DFT results

Crystal & Symmetry & System & experimental value & Theory & Remark & Result \\
\hline
ilmenite-type magnesium metastannate & R$\bar{3}$ & - & MgSnO3 (phase not stated): optical gap 3.38 eV (film, direct allowed, spray-deposited from 1:1 Mg:Sn solution, annealed at 500 C, Tauc plot) & DFT (PBEsol) & - & calculated bandgap 2.38 eV \\
β-NaFeO2-type zinc germanium nitride & - & - & volume 11.40 Å³/atom (diffraction) & DFT (PBE) & - & volume 11.7 Å^3/atom \\
dititanium oxide & - & (10-11) film, about 11 Å thick, with Ag for the outermost Ti & - & DFT (PBE) & - & electron work function 4.29 eV \\
chalcopyrite NaPN$_{2}$(110) surface & - & 8.8 Å film & - & DFT-LDA & doubtful: it includes the strain energy of another functional's geometry & surface energy per unit area 1.77 J/m2 \\
W2Ga5 & P4/mbm & - & - & PET-MAD-S 1.6 (machine-learned potential) & - & formation energy 0.05 eV atom⁻¹ \\
PtCu(11$\bar{2}$0) surface & P$\bar{6}$m2 & 4.1 Å film & - & DFT (PBE) & - & mean nearest-neighbour distance 2.544 Å; slab thickness d between the centres of the outermost atoms 2.618 Å; shortest interatomic distance 2.455 Å \\
ordered GaAs$_{0.5}$Sb$_{0.5}$ & P3m1 & neutral Sb$_\text{Ga}$ defect (next to 1 As and 3 Sb), 36-atom cell, from the pure elements & - & MACE-MPA-0 (machine-learned potential) & - & E$_{form}$ 1.22 eV \\
CdZn3O4 & P3m1 & (11-20) surface, 4.9 Å film & - & HSE06@PBE & - & ionisation energy 7.27 eV \\
silica & - & (110) film, about 9 Å thick, with Se for the outermost O & - & DFT (PBEsol) & doubtful & D(E) averaged from about 0.2 eV below to about 0.2 eV above E$_{F}$ 0.131 states/eV per atom \\
ordered W$_{0.75}$Mo$_{0.25}$S$_{2}$ & P$\bar{6}$m2 & neutral V$_\text{Mo}$ defect, 48-atom cell & - & DFT-LDA & doubtful: the moment doesn't fit the electron count, so bands are partly filled on this k-mesh & net spin magnetisation per cell 1.357 μB; largest atomic spin magnetic moment 0.301 μB \\
In$_{2}$GeSiO$_{7}$ & Cm & neutral In$_\text{i}$ defect, 33-atom cell, from the pure elements & - & MACE-MPA-0 (machine-learned potential) & - & E$_{form}$ 2.63 eV \\
rutile nickel fluoride(001) surface & - & 4.6 Å film & - & DFT (PBEsol) & doubtful & electron work function 5.44 eV \\
LaCu$_{2}$In & - & (110) film, about 7 Å thick, with Pd for the outermost In & - & DFT (PBEsol) & - & electron work function 3.17 eV \\
Ti$_{2}$MoAl(110) surface & Fm$\bar{3}$m & 8.9 Å film & - & DFT-LDA & doubtful: it includes the strain energy of another functional's geometry & surface energy per unit area 2.40 J/m2 \\
rubidium bromide(110) surface & Pm$\bar{3}$m & 5.6 Å film & bulk RbBr (Fm-3m): band gap 7.2 eV & HSE06@PBE & - & calculated minimum direct energy gap 4.872 eV \\
Li$_{3}$Cl$_{2}$I(100) surface & I4/mmm & 5.8 Å film & - & DFT (PBEsol) & doubtful: the cell's symmetry or starting geometry may have kept it from a lower structure & CBM depth below vacuum 2.06 eV \\
NiAs-type chromium monotelluride(10$\bar{1}$0) surface & - & 3.6 Å film & - & DFT (PBE) & - & mean nearest-neighbour distance 2.805 Å; slab thickness d between the centres of the outermost atoms 2.171 Å; shortest interatomic distance 2.805 Å \\
PtPd$_{5}$Si$_{3}$ & Amm2 & - & - & DFT (PBEsol) & - & K$_{0}$ 209 GPa \\
PtPdGeSi(100) surface & Pmn2$_{1}$ & 3.6 Å film & - & DFT (PBEsol) & - & mean nearest-neighbour distance 2.418 Å; slab thickness d between the centres of the outermost atoms 2.880 Å; shortest interatomic distance 2.379 Å \\
Nb$_{2}$MnCoSb$_{2}$ & R3m & neutral Mn$_\text{Co}$ defect, 24-atom cell & - & DFT (PBE) & doubtful: the moment doesn't fit the electron count, so bands are partly filled on this k-mesh & net spin magnetisation per cell 1.85 μB; largest atomic spin magnetic moment 0.653 μB \\
ordered Ge$_{0.5}$Si$_{2.5}$N$_{4}$ & Pm & S$_\text{N}$ defect (site 1 of 8), 1 in 16 & - & DFT (PBE) & - & calculated widest DOS gap near the Fermi level E$_{F}$ 1.627 eV; calculated gap between the highest occupied and lowest unoccupied levels 0.218 eV \\
ordered Sn$_{0.5}$Ge$_{0.5}$Se & Pmc2$_{1}$ & sheet, 1 layer & - & HSE06@PBE & doubtful & CBM depth below vacuum 3.46 eV \\
InGaPAs & P3m1 & Si$_\text{P}$ defect (next to 3 Ga and 1 In), 25% Si & - & WC & - & calculated gap between the highest occupied and lowest unoccupied levels 0.000 eV \\
Pt7PdGeSi7 & Pm & neutral Ge-on-Pt antisite (site 3 of 5), 32-atom cell & - & rev-vdW-DF2 & - & D(E) averaged from about 0.4 eV below to about 0.4 eV above E$_{F}$ 0.286 states/eV per atom \\
BaSrHf2O6 & Cmmm, #65 & N incorporated on the O sublattice (N_{O}) (site 2 of 3), 16.7% N & - & DFT (PBEsol) & - & net spin magnetisation per cell 1 μB; largest atomic spin magnetic moment 0.474 μB \\
sodium aurate(100) surface & C2/m & 6.0 Å film & - & DFT (PBE) & - & mean nearest-neighbour distance 2.143 Å; slab thickness d between the centres of the outermost atoms 3.775 Å; shortest interatomic distance 2.050 Å \\
Al4PAs3 & Pmm2 & neutral P vacancy, 32-atom cell & - & DFT (PBE) & - & mean outward NN displacement Δr around the defect -0.199 Å; largest displacement magnitude among host-lattice atoms 0.287 Å \\
Zr$_{10}$CuAuSn$_{6}$ & P$\bar{3}$1m & - & - & DFT (PBEsol) & doubtful: it includes the strain energy of another functional's geometry & formation energy -0.63 eV atom⁻¹ \\
Cs$_{3}$As$_{5}$O$_{9}$ & P31m & neutral V$_\text{As}$ defect (site 2 of 2), 34-atom cell & - & HSE06@PBE & doubtful & calculated widest DOS gap near the Fermi level E$_{F}$ 2.105 eV \\
NbMoS$_{2}$Se$_{2}$ & P$\bar{6}$m2 & neutral Nb$_\text{Mo}$ defect, 24-atom cell, from the pure elements & - & r²SCAN+D3(BJ) & - & E$_{form}$ -0.53 eV \\
TiSe & P63/mmc & - & a = 3.572, c = 6.205 Å (NiAs type) & DFT (PBEsol) & - & unit-cell parameter a 3.358 Å; c 6.754 Å \\
ordered Al$_{0.5}$Ga$_{1.5}$O$_{3}$ & Cm & - & Al0.5Ga1.5O3 (alloy, monoclinic beta, C2/m): band gap 5.15 eV (film, XPS energy loss onset) & PBE0@PBE & - & calculated bandgap 4.92 eV \\